Calculated properties

compound  space group  system  theory  volume [Å³/atom]  experiment
cubic lead titanate  Pm-3m  at 20 GPa  DFT (PBE)  11.4  PbTiO3 (P4mm) at ambient pressure: volume = 12.67 Å³/atom (158 K, diffraction)